{"formula": "Cs2SnGeBr6", "sg": "P4/m", "xc": "DFT-LDA", "remark": "doubtful: the gap is so narrow that the bands may be inverted", "directionally averaged hole effective mass (harmonic mean) [m_0]": 0.032}
{"formula": "Bi2Fe2Ni2O9", "sg": "P21/c", "xc": "PBE+U", "mean atomic volume [Å³/atom]": 13.8}
{"formula": "FeCo2Si6", "sg": "P-3m1", "xc": "LAK", "remark": "doubtful: it includes the strain energy of another functional's geometry", "E_f [eV atom⁻¹]": -0.03}
{"formula": "Ca2ZrSnO6", "sg": "P4/mmm", "xc": "SevenNet-l3i5 (machine-learned potential)", "remark": "without LO-TO splitting", "maximum zone-center phonon frequency (no LO-TO splitting) [1/cm]": 819}
{"formula": "HfZrCSe", "sg": "R3m", "case": "-2.4% (0001) biaxial strain", "xc": "DFT (PBEsol)", "strain energy [meV/atom]": 18.71, "average of the two in-plane principal stresses (tension taken as positive) [GPa]": -7.824}
{"formula": "Ta2NbSi6", "sg": "C222", "xc": "DFT (PBE)", "E_f [eV atom⁻¹]": -0.51}
{"formula": "SnGeSi2O8", "sg": "Immm", "case": "+4.5% shear, axes [001] and [100]", "xc": "DFT (PBEsol)", "directionally averaged hole effective mass (harmonic mean) [m_0]": 1.307, "strain energy [meV/atom]": 6.213, "shear stress σ_s [GPa]": 4.734}
{"formula": "Ti3Ta2Pt4Cu", "sg": "P4mm", "xc": "MACE-MPA-0 (machine-learned potential)", "E_f [eV atom⁻¹]": -0.63}
{"formula": "Ta3B2Si", "sg": "P-3m1", "case": "+0.8% axial strain in the [0001] direction", "xc": "DFT-LDA", "mean atomic volume [Å³/atom]": 13.3}
{"formula": "NbWSe3S", "case": "two-dimensional crystal", "xc": "DFT (PBE)", "density of states N(E) averaged over approximately E_F ± 0.2 eV [states/eV per atom]": 0.628}
{"formula": "Ta6CN2", "sg": "P312", "case": "-1.2% axial strain in the [0001] direction", "xc": "DFT (PBE)", "density of states N(E) averaged over approximately E_F ± 0.2 eV [states/eV per atom]": 0.284}
{"formula": "Pb2ZrSnO6", "sg": "Pmm2", "case": "-1.5% axial strain in the [100] direction", "xc": "HSE06@PBE", "remark": "doubtful: the k-points may have missed a band edge, or a crossing of bands", "theoretical band gap [eV]": 3.96}
{"formula": "BC2P", "sg": "Pmm2", "xc": "DFT (PBEsol)", "ρ_calc [g/cm^3]": 3.322, "average nearest-neighbour interatomic distance [Å]": 1.701, "a-axis length [Å]": 2.836, "unit cell dimension b [Å]": 2.845, "lattice parameter c [Å]": 4.077, "mean bond length between the P site and its 4 nearest neighbours [Å]": 1.841}
{"formula": "ordered Sc0.25In0.75N", "sg": "Pm-3m", "case": "+1.2% axial strain in the [111] direction", "xc": "DFT (PBE)", "strain energy [meV/atom]": 1.580, "uniaxial stress (tension positive) [GPa]": 3.525}
{"formula": "CuCNS", "sg": "P63mc", "experimental value": "CuCNS (Pbca): volume 16.53 Å³/atom (diffraction)", "xc": "PET-MAD-S 1.6 (machine-learned potential)", "mean atomic volume [Å³/atom]": 17.0}
{"formula": "LaIrGe", "sg": "I41md", "xc": "vdW-DF-cx", "E_f [eV atom⁻¹]": -0.76}
{"formula": "Ge2O3", "sg": "P21/c", "xc": "r2SCAN meta-GGA", "directionally averaged hole effective mass (harmonic mean) [m_0]": 1.723}
{"formula": "CsCl-type LaZn", "sg": "Pm-3m", "xc": "DFT-LDA", "remark": "without LO-TO splitting", "maximum zone-center phonon frequency (no LO-TO splitting) [1/cm]": 117}
{"formula": "V2NbMoO8", "sg": "Cmmm", "case": "[001] axis strained by +1.6%, remaining dimensions unchanged", "xc": "PET-OMat-S (machine-learned potential)", "remark": "doubtful: it relaxed to a cell whose proportions differ from the given one's by over 8%", "strain energy [meV/atom]": 5.982, "uniaxial stress (tension positive) [GPa]": 6.848}
{"formula": "Nb6Fe7 mu phase", "case": "+2% (0001) biaxial strain", "xc": "DFT (PBE)", "density of states N(E) averaged over approximately E_F ± 0.4 eV [states/eV per atom]": 1.213, "DOS spin polarization near E_F [%]": -8.07, "maximum atom-resolved spin moment [μ_B]": 1.775, "strain energy [meV/atom]": 10.86, "average of the two in-plane principal stresses (tension taken as positive) [GPa]": 6.395}
{"formula": "MoSb", "sg": "P-6m2", "xc": "DFT (PBE)", "remark": "without LO-TO splitting", "maximum zone-center phonon frequency (no LO-TO splitting) [1/cm]": 243}
{"formula": "Zr3SiO8", "sg": "P2/m", "case": "same cell size and shape as Sn3SiO8", "xc": "r2SCAN meta-GGA", "directionally averaged hole effective mass (harmonic mean) [m_0]": 2.296}
{"formula": "Fe2Pt2PdNi", "sg": "Cm", "xc": "PET-OMat-S (machine-learned potential)", "E_f [eV atom⁻¹]": -0.17}
{"formula": "Cd2SSe", "sg": "P-6m2", "case": "+1.2% biaxial strain in the (0001) plane", "xc": "DFT (PBEsol)", "remark": "without LO-TO splitting", "maximum zone-center phonon frequency (no LO-TO splitting) [1/cm]": 207}